Task: estimate the DFT (PBE) result for TaW₂ (C2/m, monoclinic).
Answer: calculated band gap 0.00 eV

Q: What does hybrid DFT (HSE06) give for Fr₂AgTaS₄ (C2, monoclinic)?
A: The calculated band gap is 3.39 eV.

Task: estimate the hybrid DFT (HSE06) result for Cs₂AgAsBr₆ (P4mm, tetragonal).
Answer: calculated band gap 0.60 eV

Task: estimate the hybrid DFT (HSE06) result for MgHfN2 (R-3m).
Answer: calculated band gap 2.20 eV

Q: What does hybrid DFT (HSE06) give for AgBiTe₂ (P6₃mc, hexagonal)?
A: The calculated band gap is 0.94 eV.
As measured, AgBiTe2 (rocksalt (B1), Fm-3m) has a band gap of 0.3 eV.

Task: estimate the hybrid DFT (HSE06) result for NaYO₂ (C2/c, monoclinic).
Answer: calculated band gap 5.92 eV

Task: estimate the DFT (r2SCAN) result for LaYSnI₂ (P2/m, monoclinic).
Answer: calculated band gap 0.27 eV

Q: What does hybrid DFT (HSE06) give for K₂NiP₂ (Pnma, orthorhombic)?
A: The calculated band gap is 1.86 eV.

Task: estimate the HSE06 with spin-orbit coupling result for CsIrS₂ (R3̄m, rhombohedral).
Answer: calculated band gap 2.26 eV

Q: What does hybrid DFT (HSE06) give for PmSmN2 (R-3m) (remark: 4f levels left out)?
A: The calculated band gap is 0.62 eV.

Task: estimate the DFT (PBE) result for Ho₃NiPt₂Sn₃ (P6̄2m, hexagonal) (remark: 4f levels left out).
Answer: calculated band gap 0.00 eV

Task: estimate the hybrid DFT (HSE06) result for Rb2Nb3Tc3Te6 (Pm).
Answer: calculated band gap 0.32 eV

Task: estimate the hybrid DFT (HSE06) result for PdSeS (Pca2₁, orthorhombic).
Answer: calculated band gap 0.77 eV
Measurements on PdSeS (PdS2 type) find a band gap of 0.65 eV.

Task: estimate the hybrid DFT (HSE06) result for β-NbON.
Answer: calculated band gap 2.81 eV
Experimentally, NbON (P21/c) has a band gap of 2.1 eV (film).

Q: What does LAK give for Rb5NaP2 (P-6m2)?
A: The calculated band gap is 0.20 eV.

Task: estimate the DFT (r2SCAN) result for YB₃O₆ (P1, triclinic).
Answer: calculated band gap 5.92 eV